Calculated properties

Q: What does PBEsol+D3 give for Na₂Bi₂S₃Te [#8] (+1.6% uniaxial strain along [100], other dimensions held)?
A: The directionally averaged hole effective mass (harmonic mean) is 0.721 m_0.

Q: What does r²SCAN give for WO₃ [#221] (+1.6% biaxial strain in the (001) plane)?
A: The ρ_calc is 6.771 g cm⁻³, the average nearest-neighbor distance ⟨dNN⟩ is 1.917 Å, the distance from tungsten to the closest atom in its first coordination shell is 1.899 Å, the maximum distance from W to its first-shell neighbors is 1.934 Å and the strain perpendicular to the (001) plane is -0.241 %.
Measurements on unstrained WO3 (P21/c) find a density of 7.16 g/cm³ (crystalline, approximate).

Task: estimate the PET-OMat-S (machine-learned potential) result for Ta₃CN₂ [#38] (-3.6% biaxial strain in the (001) plane, other dimensions held).
Answer: strain energy 76.36 meV/atom and mean in-plane normal stress in the tension-positive convention -31.41 GPa

Task: estimate the r²SCAN result for Al₄PAs₃ [#38].
Answer: directionally averaged hole effective mass (harmonic mean) 0.287 m_0

Q: What does GGA-PBEsol give for Ca₃PCl₃ perovskite?
A: The ρ_calc is 2.407 g cm⁻³, the average nearest-neighbor distance ⟨dNN⟩ is 2.811 Å, the unit-cell parameter a is 5.622 Å and the mean distance between the phosphorus site and the 6 closest atoms is 2.811 Å.
When it is measured, a = 5.683 Å (diffraction).

Task: estimate the GGA-PBEsol result for RhCo2Ni [P4/mmm].
Answer: mean density of states in a window of roughly ±0.2 eV centred on EF 1.376 states/eV per atom, ⟨vF⟩ 2.727 10⁵ m/s, spin polarization near the Fermi level -46.63 %, largest on-site spin moment 1.700 μB, direction-averaged ωp 6.201 eV and ħω_p,ab 6.542 eV

Q: What does GGA-PBE give for LuTaO₄ [#115]?
A: The computed minimum direct energy gap is 2.702 eV.

Q: What does LDA (VWN) give for TiPBr [P-6m2] (-1.5% biaxial strain in the (0001) plane) (remark: doubtful: the gap is so narrow that the bands may be crossed or inverted)?
A: The computed band gap Eg is 0.05 eV.

Q: What does LDA (VWN) give for ScInN₂ [#166]?
A: The me* is 0.70 m_0.

Q: What does r²SCAN give for RbFeTa₂O₇ [#26]?
A: The magnetic moment per atom is 0.00 μB/atom.

Task: estimate the LDA result for marcasite-type RuAs₂.
Answer: Debye temperature from elastic constants 477.1 K

Task: estimate the GGA-PBEsol result for Hf₄CN₃ [#65].
Answer: mean density of states in a window of roughly ±0.2 eV centred on EF 0.243 states/eV per atom